## tetragonal CuCd2GaTe4 [I-42m, #121], Cd-site Zn, substitution level 1/8
HSE06 results
computed largest eigenvalue gap in the neighborhood of the Fermi level: 1.375 eV
computed HOMO-LUMO energy gap ΔE_HL: 1.375 eV

## Pt3TeS4Se, S-site I (site 1 of 2) in a sheet, substitution level 1/16
r2SCAN+SOC results
computed largest eigenvalue gap in the neighborhood of the Fermi level: 1.254 eV
computed HOMO-LUMO energy gap ΔE_HL: 0.000 eV

## monoclinic KBa2BiO [P2/m, #10]
HSE06 results
computed largest eigenvalue gap in the neighborhood of the Fermi level: 0.710 eV
computed HOMO-LUMO energy gap ΔE_HL: 0.710 eV

## trigonal In3AlSb4 [P3m1, #156], neutral antisite In on the Al sublattice, periodic cell with 32 atoms
HSE06 results
computed largest eigenvalue gap in the neighborhood of the Fermi level: 0.658 eV
computed HOMO-LUMO energy gap ΔE_HL: 0.658 eV

## SrSnSeTe [Pmm2]
r²SCAN results
computed largest eigenvalue gap in the neighborhood of the Fermi level: 0.609 eV
computed HOMO-LUMO energy gap ΔE_HL: 0.609 eV

## HFeO2 [P1], Zn substituting for Fe (site 2 of 2), 1 in 16
revPBE0 results
remark: doubtful: the run may have ended in a false, metastable or unconverged electronic or spin state
computed largest eigenvalue gap in the neighborhood of the Fermi level: 2.157 eV
computed HOMO-LUMO energy gap ΔE_HL: 2.157 eV
total magnetic moment per cell: 2 μ_B

## monoclinic CaTeO4 (calcium tellurate) [P2/c, #13], Ca-site Sc, substitution level 1/8
HSE06 results
computed largest eigenvalue gap in the neighborhood of the Fermi level: 3.585 eV
computed HOMO-LUMO energy gap ΔE_HL: 0.000 eV

## tetragonal SrAcO2I [I4mm, #107]
MVS results
computed largest eigenvalue gap in the neighborhood of the Fermi level: 4.070 eV
computed HOMO-LUMO energy gap ΔE_HL: 4.070 eV

## MgLaNO [Pca21]
r2SCAN+D4 results
computed largest eigenvalue gap in the neighborhood of the Fermi level: 1.833 eV
computed HOMO-LUMO energy gap ΔE_HL: 1.833 eV

## ilmenite NiTiO3 [R-3]
HSE06 results
remark: not the ground state
computed largest eigenvalue gap in the neighborhood of the Fermi level: 4.076 eV
computed HOMO-LUMO energy gap ΔE_HL: 4.076 eV
maximum local spin moment: 1.740 μ_B
observed: ordered moment = 2.25 μB (ilmenite, for Ni)

## hexagonal boron nitride, B-site Pb, substitution level 1/24
HSE06 results
computed largest eigenvalue gap in the neighborhood of the Fermi level: 3.817 eV
computed HOMO-LUMO energy gap ΔE_HL: 0.000 eV
total magnetic moment per cell: 1 μ_B
maximum local spin moment: 0.210 μ_B
observed: undoped BN (hexagonal, P63/mmc): band gap = 6.0 eV

## wurtzite beryllia, O-site Si, substitution level 1/24
PBEsol results
computed largest eigenvalue gap in the neighborhood of the Fermi level: 3.077 eV
computed HOMO-LUMO energy gap ΔE_HL: 0.698 eV
observed: undoped BeO (P63mc): band gap = 10.5 eV

## Th2S3-type titanium sesquioxide
PBEsol results
computed largest eigenvalue gap in the neighborhood of the Fermi level: 1.172 eV
computed HOMO-LUMO energy gap ΔE_HL: 0.218 eV
observed: Ti2O3 (corundum, R-3c): band gap = 0.2 eV (optical conductivity)

## rocksaline MgMoN2, Mg-site Pd, substitution level 1/8
DD-r2SCANH results
computed largest eigenvalue gap in the neighborhood of the Fermi level: 0.803 eV

## rhombohedral Ba3Cr2S6 [R-3c, #167], Ba-site Sr, substitution level 1/12
HISS results
remark: not the ground state
computed largest eigenvalue gap in the neighborhood of the Fermi level: 2.358 eV
computed HOMO-LUMO energy gap ΔE_HL: 2.358 eV
total magnetic moment per cell: 24 μ_B
maximum local spin moment: 3.107 μ_B

## trigonal In8Te4Se3S [P3m1, #156], neutral antisite Se on the Te sublattice (site 4 of 4), periodic cell with 48 atoms
HSE06+D3(BJ) results
computed largest eigenvalue gap in the neighborhood of the Fermi level: 0.440 eV
computed HOMO-LUMO energy gap ΔE_HL: 0.440 eV

## Cd5ZnS3Te3 [Cm], neutral S-on-Te antisite (site 3 of 3), 36-atom cell
HSE06 results
computed largest eigenvalue gap in the neighborhood of the Fermi level: 1.472 eV
computed HOMO-LUMO energy gap ΔE_HL: 1.472 eV

## monoclinic MgCu2SiS3Se [Cm, #8]
HSE06 results
computed largest eigenvalue gap in the neighborhood of the Fermi level: 2.676 eV
computed HOMO-LUMO energy gap ΔE_HL: 2.676 eV

## NaY2AgSe4 [P2/m], Mg substituting for Ag, 1 in 4
HSE06 results
computed largest eigenvalue gap in the neighborhood of the Fermi level: 2.293 eV
computed HOMO-LUMO energy gap ΔE_HL: 0.000 eV

## orthorhombic Sc4In3AlN8 [Pmm2, #25], neutral In monovacancy (site 2 of 2), periodic cell with 32 atoms
LDA results
computed largest eigenvalue gap in the neighborhood of the Fermi level: 0.485 eV
computed HOMO-LUMO energy gap ΔE_HL: 0.000 eV

## rhombohedral HgZn3S3Se [R3m, #160]
ωB97X results
computed largest eigenvalue gap in the neighborhood of the Fermi level: 6.385 eV
computed HOMO-LUMO energy gap ΔE_HL: 6.385 eV

## BaSr2GaO4F [I4/mcm], Ge substituting for Ga, 1 in 4
BEEF-vdW results
computed largest eigenvalue gap in the neighborhood of the Fermi level: 3.243 eV
computed HOMO-LUMO energy gap ΔE_HL: 0.105 eV

## tetragonal Cd4ZnSeTe4 [I-4m2, #119], neutral antisite Te on the Cd sublattice (next to 2 Se and 2 Te), periodic cell with 30 atoms
HSE06 results
computed largest eigenvalue gap in the neighborhood of the Fermi level: 0.718 eV
computed HOMO-LUMO energy gap ΔE_HL: 0.718 eV
total magnetic moment per cell: 2 μ_B
maximum local spin moment: 0.685 μ_B

## triclinic Pb6S2Se3Te [P-1, #2], neutral S monovacancy, periodic cell with 36 atoms
HSE12 results
computed largest eigenvalue gap in the neighborhood of the Fermi level: 0.644 eV
computed HOMO-LUMO energy gap ΔE_HL: 0.644 eV